Computed values

We ran PBEsol on Si2CGe (Pmm2) (-2.25% uniaxial deformation along [010]) and found that its lattice parameter a is 3.441 Å, its length of lattice vector b is 3.489 Å, its c-axis length is 5.094 Å, its D_calc is 3.824 g/cm^3, its mean NN distance is 2.075 Å and its shortest center-to-vertex distance in the Ge coordination polyhedron is 2.066 Å.

When Ta2CaO6 (C2/m) is calculated with r2SCAN, the lattice parameter a is 9.977 Å, the length of lattice vector b is 3.817 Å, the c-axis length is 7.241 Å, the D_calc is 6.679 g/cm^3, the mean NN distance is 1.923 Å and the angle β between the conventional lattice vectors a and c is 116.1 °.

We ran r2SCAN on AlGaB2N4 (R3m) (+1% equibiaxial strain in (0001)) and found that its lattice parameter a is 2.896 Å, its c-axis length is 28.22 Å, its D_calc is 4.238 g/cm^3, its mean NN distance is 1.667 Å, its shortest center-to-vertex distance in the B coordination polyhedron is 1.512 Å and its longest B bond length in the first coordination shell is 1.520 Å.

We ran HSE06 on NbYO4 (P2/c) (+2.4% uniaxial deformation along [100]) and found that its lattice parameter a is 5.218 Å, its length of lattice vector b is 5.394 Å, its c-axis length is 5.265 Å, its D_calc is 5.545 g/cm^3, its mean NN distance is 1.967 Å and its shortest center-to-vertex distance in the O coordination polyhedron is 1.850 Å. In experiments on unstrained NbYO4 (C2/c), the density is 5.52 g/cm³.

We ran r2SCAN on W4Ta (I4/m) and found that its lattice parameter a is 7.139 Å, its c-axis length is 3.189 Å, its D_calc is 18.73 g/cm^3 and its mean NN distance is 2.753 Å.

When AlNi2Mg (P4/mmm) (+1.5% uniaxial deformation along [110]) is calculated with r2SCAN, the lattice parameter a is 2.908 Å, the c-axis length is 6.059 Å, the D_calc is 5.467 g/cm^3, the mean NN distance is 2.499 Å, the shortest center-to-vertex distance in the Mg coordination polyhedron is 2.643 Å and the longest Mg bond length in the first coordination shell is 3.030 Å.

We ran r2SCAN on ordered Rb0.75K0.25I (Cmmm) and found that its lattice parameter a is 10.37 Å, its length of lattice vector b is 14.65 Å, its c-axis length is 5.179 Å, its D_calc is 3.391 g/cm^3, its mean NN distance is 3.635 Å and its mean interatomic distance between rubidium and its 6 nearest neighbouring atoms is 3.683 Å.

When MoGeO2 (C2/m) (-3% equibiaxial strain in (010)) is calculated with r2SCAN, the lattice parameter a is 4.705 Å, the length of lattice vector b is 2.853 Å, the c-axis length is 6.895 Å, the D_calc is 7.391 g/cm^3, the mean NN distance is 2.039 Å and the shortest center-to-vertex distance in the Mo coordination polyhedron is 2.084 Å.

We ran r2SCAN on PtSe (R3m) (+1% equibiaxial strain in (0001)) and found that its lattice parameter a is 10.69 Å, its c-axis length is 3.535 Å, its D_calc is 11.71 g/cm^3, its mean NN distance is 2.497 Å, its shortest center-to-vertex distance in the Se coordination polyhedron is 2.497 Å and its longest Se bond length in the first coordination shell is 2.655 Å.

When Cu2SnTe3 (Imm2) is calculated with r2SCAN, the lattice parameter a is 4.362 Å, the length of lattice vector b is 12.98 Å, the c-axis length is 6.081 Å, the D_calc is 6.061 g/cm^3 and the mean NN distance is 2.610 Å. As measured, it has a = 4.274, b = 12.833 Å (powder XRD, on the paper's own axes). As measured, Cu2SnTe3 (cubic, F-43m) has a density of 6.29 g/cm³ (calculated from X-ray cell).

We ran r2SCAN on Y2B2O4SeS (Cm) and found that its lattice parameter a is 16.48 Å, its length of lattice vector b is 5.514 Å, its c-axis length is 4.166 Å, its D_calc is 3.284 g/cm^3, its mean NN distance is 1.815 Å and its angle β between the conventional lattice vectors a and c is 90.08 °.

We ran r2SCAN on Zn3Au2Rh (P4/mmm) and found that its lattice parameter a is 2.999 Å, its c-axis length is 9.899 Å, its D_calc is 12.92 g/cm^3, its mean NN distance is 2.659 Å and its mean interatomic distance between gold and its 14 nearest neighbouring atoms is 2.906 Å.

We ran HSE06 on InRuBa2O6 (Fm-3m) (+0.5% equibiaxial strain in (111)) (remark: not the ground state) and found that its lattice parameter a is 8.205 Å, its D_calc is 7.054 g/cm^3, its mean NN distance is 2.157 Å, its shortest center-to-vertex distance in the In coordination polyhedron is 2.154 Å, its longest In bond length in the first coordination shell is 2.154 Å and its lattice strain perpendicular to the (111) planes is -0.367 %.

We ran HSE06+D3 on Sb2S2Se (R-3m) and found that its lattice parameter a is 3.907 Å, its c-axis length is 28.76 Å, its D_calc is 5.066 g/cm^3, its mean NN distance is 2.711 Å, its shortest center-to-vertex distance in the Se coordination polyhedron is 2.956 Å and its longest Se bond length in the first coordination shell is 2.956 Å.

We ran r2SCAN on ordered Mg0.5Zn0.5O (P4/mmm) (under 10 GPa) and found that its lattice parameter a is 2.950 Å, its c-axis length is 4.165 Å, its D_calc is 5.573 g/cm^3, its mean NN distance is 2.083 Å, its shortest center-to-vertex distance in the O coordination polyhedron is 2.083 Å and its longest O bond length in the first coordination shell is 2.086 Å.

We ran r2SCAN on Hf2PbSrO6 (Imm2) (-2% uniaxial deformation along [001]) and found that its lattice parameter a is 5.850 Å, its length of lattice vector b is 8.186 Å, its c-axis length is 5.722 Å, its D_calc is 9.062 g/cm^3, its mean NN distance is 2.165 Å and its shortest center-to-vertex distance in the Pb coordination polyhedron is 2.573 Å.

We ran r2SCAN on AlInSc2N4 (P2/m) (+3.6% uniaxial deformation along [100]) and found that its lattice parameter a is 5.577 Å, its length of lattice vector b is 3.135 Å, its c-axis length is 5.524 Å, its D_calc is 5.313 g/cm^3, its mean NN distance is 2.192 Å and its shortest center-to-vertex distance in the In coordination polyhedron is 2.244 Å.

We ran PBEsol on GaCsTe2 (C2) and found that its lattice parameter a is 13.57 Å, its length of lattice vector b is 7.949 Å, its c-axis length is 6.840 Å, its D_calc is 4.168 g/cm^3, its mean NN distance is 2.906 Å and its angle β between the conventional lattice vectors a and c is 98.46 °.

We ran HSE06 on Cd2Pb2S3Te (Cm) (+1.6% uniaxial deformation along [010]) and found that its lattice parameter a is 13.54 Å, its length of lattice vector b is 4.102 Å, its c-axis length is 7.639 Å, its D_calc is 6.793 g/cm^3, its mean NN distance is 2.729 Å and its shortest center-to-vertex distance in the Te coordination polyhedron is 2.887 Å.

We ran r2SCAN on CaOF (C2/m) and found that its lattice parameter a is 6.399 Å, its length of lattice vector b is 3.929 Å, its c-axis length is 6.290 Å, its D_calc is 3.183 g/cm^3, its mean NN distance is 2.054 Å and its angle β between the conventional lattice vectors a and c is 97.88 °.

When AlB3P4 (Cm) (+1.6% equibiaxial strain in (010)) is calculated with r2SCAN, the lattice parameter a is 11.40 Å, the length of lattice vector b is 3.330 Å, the c-axis length is 6.015 Å, the D_calc is 2.702 g/cm^3, the mean NN distance is 2.033 Å and the shortest center-to-vertex distance in the P coordination polyhedron is 1.960 Å.

When Y2MgSiO6 (R-3) is calculated with r2SCAN, the lattice parameter a is 5.306 Å, the c-axis length is 12.61 Å, the D_calc is 5.283 g/cm^3 and the mean NN distance is 1.901 Å.

When Sn4Ge7Si (P3m1) (-2% equibiaxial strain in (0001)) is calculated with r2SCAN, the lattice parameter a is 4.103 Å, the c-axis length is 21.12 Å, the D_calc is 5.455 g/cm^3, the mean NN distance is 2.528 Å, the shortest center-to-vertex distance in the Sn coordination polyhedron is 2.571 Å and the longest Sn bond length in the first coordination shell is 2.726 Å.

We ran r2SCAN on MoRbTeO6 (P312) and found that its lattice parameter a is 5.330 Å, its c-axis length is 6.180 Å, its D_calc is 4.423 g/cm^3, its mean NN distance is 2.062 Å, its shortest center-to-vertex distance in the O coordination polyhedron is 1.948 Å and its longest O bond length in the first coordination shell is 1.976 Å.